DFT results

Y2C3N6 (space group C2/m, monoclinic), -1.2% biaxial strain in the (001) plane by LC-ωPBE -> calculated VBM–CBM gap 8.64 eV
ZrRuZnIn (space group F-43m, cubic) by SevenNet-l3i5 (machine-learned potential) -> second-order elastic constant C11 145.5 GPa, second-order elastic constant C12 150.8 GPa, second-order elastic constant C44 48.29 GPa
TiMo7 (space group P4/mmm, tetragonal) by SevenNet-0 (machine-learned potential) -> enthalpy of formation -0.11 eV/atom
ScZr2ZnN (space group P4/mmm, tetragonal) by HSE (remark: without LO-TO splitting) -> highest-frequency Γ mode without LO–TO splitting 585 1/cm
Ga3AlP2As2 (space group R3m, rhombohedral) by HSE -> calculated VBM–CBM gap 2.00 eV
MoCu2 (space group P4/mmm, tetragonal) by GGA-PBEsol -> density of states N(E) averaged over approximately E_F ± 0.2 eV 0.861 states/eV per atom, directionally averaged bare plasma frequency 6.588 eV, intraband plasma energy for polarisation parallel to the basal plane 6.191 eV, Drude plasma energy ħω_p along the c axis 7.317 eV, bulk resistivity × MFP, directional mean 7.462 10⁻¹⁶ Ω m², ρλ figure of merit for basal-plane transport 8.735 10⁻¹⁶ Ω m²
Ta3B2S (space group P6_3/mmc, hexagonal) by MACE-MPA-0 (machine-learned potential) -> incompressibility 240 GPa
Al2S2ClBr (space group Cm, monoclinic), +2.4% biaxial strain in the (010) plane by r2SCAN+D3(BJ) (remark: without LO-TO splitting) -> highest-frequency Γ mode without LO–TO splitting 569 1/cm
AuZrAsO5 (space group C2/c, monoclinic) by r²SCAN -> enthalpy of formation -1.85 eV/atom
ordered GaSe0.5S0.5 (space group R3m, rhombohedral), -1% uniaxial strain along [1-100] by LDA -> strain energy 0.691 meV atom⁻¹, uniaxial normal stress (compression negative) -1.031 GPa
CsRb2Br3 (space group P-3m1, trigonal) by LDA -> mean atomic volume 39.0 Å³/atom
GaAs, +1.5% shear strain between [110] and [001] by r2SCANh -> calculated lowest direct band-gap energy E_dir 1.490 eV, strain energy 0.977 meV atom⁻¹, shear stress component 0.923 GPa [observed: unstrained GaAs (cubic, F-43m): band gap 1.42 eV (direct)]
La3YS6 (space group P3m1, trigonal) by GGA-PBEsol -> Debye temperature from elastic constants 239.2 K
Pd2Al (space group C2/m, monoclinic) by GGA-PBEsol -> enthalpy of formation -0.71 eV/atom
La2Rh3Al (space group R-3m, rhombohedral) by GGA-PBEsol -> second-order elastic constant C33 241.7 GPa, second-order elastic constant C44 24.42 GPa, directionally averaged bare plasma frequency 3.517 eV, intraband plasma energy for polarisation parallel to the basal plane 3.331 eV, Drude plasma energy ħω_p along the c axis 3.861 eV, bulk resistivity × MFP, directional mean 19.35 10⁻¹⁶ Ω m²
Hf5Se (space group C2/m, monoclinic) by HSE -> calculated VBM–CBM gap 0.00 eV
NaGeCl3 (space group R3c, rhombohedral), +2.25% biaxial strain in the (0001) plane by r²SCAN -> strain energy 1.370 meV atom⁻¹, mean biaxial stress (tension positive) 0.326 GPa
Sn2SiC (space group P3m1), +2% uniaxial strain along [0001], other dimensions held by HSE -> calculated VBM–CBM gap 0.00 eV
CaPdAu (space group Imma, orthorhombic) by HSE -> density of states N(E) averaged over approximately E_F ± 0.2 eV 0.262 states/eV per atom
Y2Cu6B (space group Fm-3m, cubic) by GGA-PBEsol -> enthalpy of formation 0.02 eV/atom
Mg2NbAu3 (space group P4/mmm, tetragonal) by r²SCAN -> mean atomic volume 17.4 Å³/atom
HfTiSe4 (space group P2/m), at 2 GPa by r2SCAN+D3(BJ) -> a 5.908 Å, b-axis length 3.619 Å, length of lattice vector c 6.267 Å, D_calc 6.720 g/cm^3, average distance from each atom to its closest neighbor 2.571 Å, d_min(Hf–first shell) 2.630 Å
VPd2Cu (space group P4/mmm, tetragonal) by PET-OMAD-S (machine-learned potential) -> incompressibility 189 GPa
wulfenite (PbMoO4) (space group I4_1/a, tetragonal), at 6 GPa by r²SCAN -> a 5.358 Å, length of lattice vector c 11.68 Å, D_calc 7.277 g/cm^3, average distance from each atom to its closest neighbor 1.899 Å, d_min(Pb–first shell) 2.539 Å, longest Pb–neighbour distance in the first coordination sphere 2.564 Å [observed: PbMoO4 (scheelite, I41/a) at ambient pressure: density 6950 kg/m³ (298 K); PbMoO4 (scheelite-type tetragonal, I41/a) at ambient pressure: a = 5.432, c = 12.114 Å (single crystal, 296 K, single-crystal XRD)]
K2CdSnS4 (space group C2), +0.8% uniaxial strain along [010] by r²SCAN -> a 9.570 Å, b-axis length 8.979 Å, length of lattice vector c 7.168 Å, D_calc 3.160 g/cm^3, average distance from each atom to its closest neighbor 2.612 Å, d_min(K–first shell) 3.042 Å [observed: unstrained K2CdSnS4 (monoclinic): density 3.209 g/cm³ (calculated from lattice parameters, X-ray)]
NaLaHfO4 (space group P4/nmm, tetragonal) by PBEsol+SOC -> calculated lowest direct band-gap energy E_dir 3.339 eV
Mn2WCo3Pt3Ni3 (space group P-1, triclinic) by r²SCAN -> mean atomic volume 12.8 Å³/atom
CH4 (space group I-43m) by HSE06+D3 (remark: doubtful: two programs disagree under rVV10) -> mean atomic volume 9.4 Å³/atom
Al5N2As3 (space group R3m, rhombohedral) by r²SCAN -> mean atomic volume 17.4 Å³/atom
Ti4VPd3 (space group P4/mmm, tetragonal) by GGA-PBEsol -> lowest optical phonon frequency at Γ (imaginary shown as negative) 67.43 1/cm
CrFeSe2 (space group P-4m2, tetragonal) by rVV10 (remark: not the ground state) -> lowest optical phonon frequency at Γ (imaginary shown as negative) 101.8 1/cm
HfAu4 (space group I4/m, tetragonal) by BEEF-vdW -> mean atomic volume 18.6 Å³/atom